First-principles data

ScGaAl2N4 (space group Pmm2), -1% biaxial strain in the (001) plane by mBEEF → mean atomic volume 11 Å³ per atom
InGa2AlP4 (space group P-42m) by r²SCAN → mean atomic volume 22 Å³ per atom
Pb3SO4I2 (space group Amm2) by GGA-PBEsol → mean atomic volume 21 Å³ per atom
NbTaRuC (space group P-6m2) by HSEsol → mean atomic volume 13 Å³ per atom
ordered Mo0.5W0.5O3 (space group P4/n) by PET-MAD-S 1.6 (machine-learned potential) → mean atomic volume 14 Å³ per atom
VIr2Rh (space group P4/mmm) by GGA-PBEsol → mean atomic volume 14 Å³ per atom
Sb2S2Se (space group R-3m), under an applied pressure of 3 GPa by LDA → mean atomic volume 22 Å³ per atom
Mo2Ru2CoIrSi6 (space group Fmm2) by HISS → mean atomic volume 15 Å³ per atom
SrCu2Al9 (space group P6/mmm) by MACE-MPA-0 (machine-learned potential) → mean atomic volume 19 Å³ per atom
Pt4Ag3 (space group I4/mmm) by r²SCAN → mean atomic volume 16 Å³ per atom
Hf4PdCu (space group P4/mmm) by TM → mean atomic volume 19 Å³ per atom
BiSb3Se4Te2 (space group Cm) by rVV10 → mean atomic volume 31 Å³ per atom
GeSiC (space group P-3m1) by MS1 → mean atomic volume 15 Å³ per atom
Hf3Ti2In (space group Cmmm) by GGA-PBEsol → mean atomic volume 20 Å³ per atom
LaYCu2S4 (space group P-3m1), +1.5% biaxial strain in the (11-20) plane by r²SCAN → mean atomic volume 28 Å³ per atom
YAgGa (space group P-6m2) by r²SCAN → mean atomic volume 21 Å³ per atom
Sr4Sn4As3P (space group Cm) by GGA-PBEsol → mean atomic volume 28 Å³ per atom
LaRhAs (space group I4_1md), -1.5% isotropic strain within the (001) plane by r2SCAN+SOC → mean atomic volume 22 Å³ per atom [expt.: unstrained LaRhAs (I41md): volume 21.84 Å³/atom (diffraction)]
AcSBr (space group P4/nmm), +2.4% uniaxial strain along [001] by PET-MAD-S 1.6 (machine-learned potential) → mean atomic volume 32 Å³ per atom
hcp Ca (space group P63/mmc) by PET-OMAD-S (machine-learned potential) → mean atomic volume 41 Å³ per atom [expt.: Ca (Fm-3m): volume 43.34 Å³/atom (diffraction)]
HfSeH2 (space group R-3m) by optB88-vdW → mean atomic volume 13 Å³ per atom
CaTaIr2Al (space group I-4m2) by GGA-PBEsol → mean atomic volume 19 Å³ per atom
NbW (space group Fd-3m) by r²SCAN → mean atomic volume 17 Å³ per atom
TiCo3Al2 (space group P4/mmm) by r²SCAN (remark: doubtful) → mean atomic volume 12 Å³ per atom
MoNb (space group Fd-3m) by LAK → mean atomic volume 18 Å³ per atom
Ba2OsBiO6 (space group R-3), ε_[1-100] = -0.75%, uniaxial by SOGGA (remark: not the ground state; doubtful: the cells may differ in a second way, such as a distortion that only some of them made, so their differences needn't come from the stated change) → mean atomic volume 15 Å³ per atom
SiS2 (space group P42/nmc) by MACE-MPA-0+D3(BJ) (machine-learned potential) → mean atomic volume 20 Å³ per atom [expt.: SiS2 (I-42d): volume 21.34 Å³/atom (diffraction)]
CdSnBiSb (space group Cm) by PET-OMAD-S (machine-learned potential) → mean atomic volume 36 Å³ per atom
La2CoSi (space group R3m) by r²SCAN → mean atomic volume 28 Å³ per atom
TaSi2CGe2 (space group Imm2) by BEEF-vdW → mean atomic volume 18 Å³ per atom
BaPdF6 (barium hexafluoropalladate(IV)) (space group Fm-3m) by HSE → mean atomic volume 22 Å³ per atom
Mg2CdO3 (space group P-3m1), +1.6% biaxial strain in the (10-10) plane by PET-MAD-S 1.6 (machine-learned potential) → mean atomic volume 11 Å³ per atom